Computed values

CaNPtSi (No. 129) by HSE06 (remark: without LO-TO splitting) -> top optical phonon 1037 cm⁻¹
Al2N3Sc (No. 119), -1.5% [100] uniaxial strain by r2SCAN (remark: without LO-TO splitting) -> top optical phonon 776 cm⁻¹
anti-CdI2-type OTi2 (No. 164) by GFN1-xTB (tight binding) (remark: without LO-TO splitting) -> top optical phonon 345 cm⁻¹
C3NbSiW (No. 156), under biaxial strain of +0.8% in the (10-10) plane by PBEsol (remark: without LO-TO splitting) -> top optical phonon 723 cm⁻¹
BaCdF6Sr (No. 44) by r2SCAN (remark: without LO-TO splitting) -> top optical phonon 358 cm⁻¹
Cl2OOs (No. 71) by rVV10 (remark: without LO-TO splitting) -> top optical phonon 815 cm⁻¹
CuIrMg4Sn2 (No. 187) by PBEsol (remark: without LO-TO splitting) -> top optical phonon 295 cm⁻¹
Mg3GaO (Pm-3m) by vdW-DF2 (remark: without LO-TO splitting) -> top optical phonon 348 cm⁻¹
Cd4HgSeTe4 (No. 160), under biaxial strain of +1.5% in the (0001) plane by PBEsol (remark: without LO-TO splitting) -> top optical phonon 178 cm⁻¹
PdSe2F (C2221), +3% uniaxial strain along [100], other dimensions held by MACE-MPA-0 (machine-learned potential) (remark: without LO-TO splitting) -> top optical phonon 290 cm⁻¹
As4GaIn3 (No. 115), under biaxial strain of +0.75% in the (110) plane by BEEF-vdW (remark: without LO-TO splitting) -> top optical phonon 227 cm⁻¹
C4GeHf2Si3 (No. 160), 6 GPa by PBEsol (remark: without LO-TO splitting) -> top optical phonon 847 cm⁻¹
AsBeCs (No. 194) by r2SCAN (remark: without LO-TO splitting) -> top optical phonon 513 cm⁻¹
SSc2Te2 (No. 166) by HSE06+D3(BJ) (remark: without LO-TO splitting) -> top optical phonon 301 cm⁻¹
N6NbTa4V (No. 174) by PBEsol (remark: without LO-TO splitting) -> top optical phonon 719 cm⁻¹
RbS2Y (No. 194), under biaxial strain of +2.25% in the (10-10) plane by LDA (remark: without LO-TO splitting) -> top optical phonon 308 cm⁻¹
Cu3InPd2 (No. 123) by PET-OMat-S (machine-learned potential) (remark: without LO-TO splitting) -> top optical phonon 193 cm⁻¹
Pb5SSe3Te (I4mm), -0.75% uniaxial strain along [001] by PBEsol (remark: without LO-TO splitting) -> top optical phonon 190 cm⁻¹
3R-MoS2 (No. 160), +1% [1-100] uniaxial strain by HSE06+D3 (remark: without LO-TO splitting) -> top optical phonon 493 cm⁻¹ [measured: unstrained MoS2 (P63/mmc): highest zone-centre phonon = 470 cm⁻¹ (300 K, infrared reflectivity)]
InAlN2 (R-3m), at 12 GPa by PBEsol (remark: without LO-TO splitting) -> top optical phonon 653 cm⁻¹
BaGeZn (No. 194) by MACE-MPA-0 (machine-learned potential) (remark: without LO-TO splitting) -> top optical phonon 157 cm⁻¹
Pd2SrZr (No. 123), under biaxial strain of -1.5% in the (001) plane by HSE06 (remark: without LO-TO splitting) -> top optical phonon 178 cm⁻¹
CuSSb (No. 31) by PBEsol (remark: without LO-TO splitting) -> top optical phonon 302 cm⁻¹
Ca6S2Se3 (No. 12) by HSE06 (remark: without LO-TO splitting) -> top optical phonon 254 cm⁻¹